Calculations on Ba₃La₄O₉ [No. 146] with MACE-MPA-0 (machine-learned potential) yield a volume per atom of 20.1 Å³ per atom.
With DFT (r2SCAN), we obtain for AlGa₄In₂P₇ [No. 44] (+1% uniaxial strain parallel to [100]) a lattice parameter a of 3.979 Å, a cell length b of 3.942 Å, a c-axis lattice parameter of 39.08 Å, a density ρ of 4.076 g/cc, an average nearest-neighbor distance ⟨dNN⟩ of 2.410 Å and a shortest Ga nearest-neighbour distance of 2.381 Å.
With PET-OMat-S (machine-learned potential), we obtain for Ga3PSb2 [P3m1] (+4.5% shear strain between [0001] and [11-20]) an energy difference ΔE with respect to the unstrained lattice of 4.430 meV/atom and a τ of 1.199 GPa.
With DFT (PBEsol), we obtain for Ag [Fm-3m] (-0.75% biaxial strain in the (110) plane) a volume per atom of 16.5 Å³ per atom. As measured, unstrained Ag (Fm-3m) has a volume of 17.05 Å³/atom (293 K, diffraction).
Calculations on InAl7N5As3 [Pm] with hybrid DFT (HSE06) yield a volume per atom of 14.9 Å³ per atom.
With hybrid DFT (HSE06), we obtain for M-yttrium tantalate [No. 15] (+3% uniaxial strain parallel to [100]) a lattice parameter a of 7.175 Å, a cell length b of 10.91 Å, a c-axis lattice parameter of 5.097 Å, a density ρ of 7.485 g/cc, an average nearest-neighbor distance ⟨dNN⟩ of 1.958 Å and a shortest O nearest-neighbour distance of 1.861 Å. Measurements on YTaO4 (C2/c) find b = 10.922 Å (powder X-ray diffraction, on the paper's own axes). Measurements on unstrained YTaO4 (phase not stated) find a density of 7.5 g/cm³ (Nb-activated phosphor).
Calculations on zincblende zinc telluride with DFT (r2SCAN) yield a calculated energy band gap of 1.80 eV. Experiment gives it a band gap of 2.3 eV (zincblende).
Calculations on BeMg3O4 [I-42m] with DFT (PBEsol) yield a polycrystalline shear modulus in the Voigt-Reuss-Hill approximation of 57.21 GPa, an E_Hill of 150.8 GPa, a single-crystal elastic constant C11 of 184.8 GPa, a single-crystal elastic constant C12 of 115.0 GPa and a single-crystal elastic constant C13 of 121.1 GPa.
With DFT (PBEsol), we obtain for orthorhombic SnTi₃ a volume per atom of 17.3 Å³ per atom.
With DFT (PBEsol), we obtain for AsCo₄Ni₄P₃ [No. 107] (at 2.5 GPa) a volume per atom of 11.0 Å³ per atom.
With DFT (PBEsol), we obtain for PdPtSi [No. 216] a formation energy of -0.73 eV per atom.
Calculations on C₂Ga₄SSe [No. 82] with DFT (r2SCAN) yield a formation energy of -0.24 eV per atom.
Calculations on BiLaNa₂S₃Te [No. 6] with OFR2 (remark: doubtful) yield an electron effective mass of 0.33 mₑ.
With DFT (PBEsol), we obtain for Br₄HgPbTl₂ [No. 12] (-1.5% biaxial strain parallel to (010)) (remark: without LO-TO splitting) a highest-frequency Γ mode without LO–TO splitting of 131 cm^-1.
With GFN1-xTB (tight binding), we obtain for HfPt₄Se₉Te [No. 156] (remark: doubtful: it relaxed to a cell whose proportions differ from the given one's by over 8%) an electronic density of states near the Fermi level (within about 0.4 eV) of 0.615 states/eV per atom.
Calculations on KRbAl2Si2 [P4mm] with mBEEF yield a volume per atom of 26.5 Å³ per atom.
Calculations on Cs2TlCl3 [Immm] (+1.5% biaxial strain in the (001) plane) with hybrid DFT (HSE06) yield a volume per atom of 41.1 Å³ per atom.
With DFT (PBEsol), we obtain for Cl₅Cs₂MoO [No. 107] a formation energy of -1.68 eV per atom.
Calculations on AsEu₂Fe₄P₃ [No. 38] (at the lattice parameters of Eu₂Pd₄AsP₃) with DFT (PBEsol) yield an electron spin polarization in an energy window around EF of 51.74 % and a maximum local spin moment of 6.735 μ_B.
Calculations on Br₄K₂Te [No. 139] (at the lattice parameters of K₂TeI₄) with hybrid DFT (HSE06) yield a calculated minimum direct energy gap of 2.820 eV.
With hybrid DFT (HSE06), we obtain for Ag₂GeLaSi [No. 107] (+1.2% biaxial strain parallel to (001)) an electronic density of states near the Fermi level (within about 0.2 eV) of 0.217 states/eV per atom, an energy difference ΔE with respect to the unstrained lattice of 3.003 meV/atom and an average in-plane stress (σxx + σyy)/2 (tensile > 0) of 1.765 GPa.
With DFT (PBEsol), we obtain for O₈SiSn₆ [No. 216] a volume per atom of 18.2 Å³ per atom. As measured, O8SiSn6 (P63mc) has a volume of 18.77 Å³/atom (diffraction).
With DFT (r2SCAN), we obtain for aluminum monoxycarbide [No. 115] a volume per atom of 11.1 Å³ per atom.
Calculations on Rb2BaSrI6 [R3] with DFT (PBEsol) yield a volume per atom of 50.5 Å³ per atom.
Calculations on ZrS2 [R-3m] (at 1.5 GPa) with r2SCAN+rVV10 yield a calculated minimum direct energy gap of 1.734 eV.
Calculations on AlIn₂N₄Sc [No. 8] with PET-OMAD-S (machine-learned potential) yield a bulk modulus K of 196 GPa.
Calculations on 1T-TiSe2 [P-3m1] with DFT (r2SCAN) yield an electronic density of states near the Fermi level (within about 0.2 eV) of 0.233 states/eV per atom and a ⟨vF⟩ of 3.265 10⁵ m/s.
With MACE-MPA-0 (machine-learned potential), we obtain for AuCu₃Ni₂ [No. 123] a volume per atom of 12.7 Å³ per atom.
With PET-OMAD-S (machine-learned potential), we obtain for Si2Ge3C [Cm] a polycrystalline shear modulus in the Voigt-Reuss-Hill approximation of 60.94 GPa, an E_Hill of 152.1 GPa, a Poisson's ratio (Hill) of 0.248, an empirical Vickers hardness estimate of 9.201 GPa, a speed of sound (longitudinal, polycrystalline) of 6.293 km/s and a speed of sound (shear waves, polycrystal) of 3.644 km/s.
With DFT (PBEsol), we obtain for Cu₂GaS₄Sc [No. 121] an electron effective mass of 0.84 mₑ.
With hybrid DFT (HSE06), we obtain for Mg2PtPd [I4/mmm] (remark: doubtful: it includes the strain energy of another functional's geometry) a formation energy of -0.94 eV per atom.
With optB86b-vdW, we obtain for Ni₂S [No. 63] an electronic density of states near the Fermi level (within about 0.2 eV) of 1.000 states/eV per atom.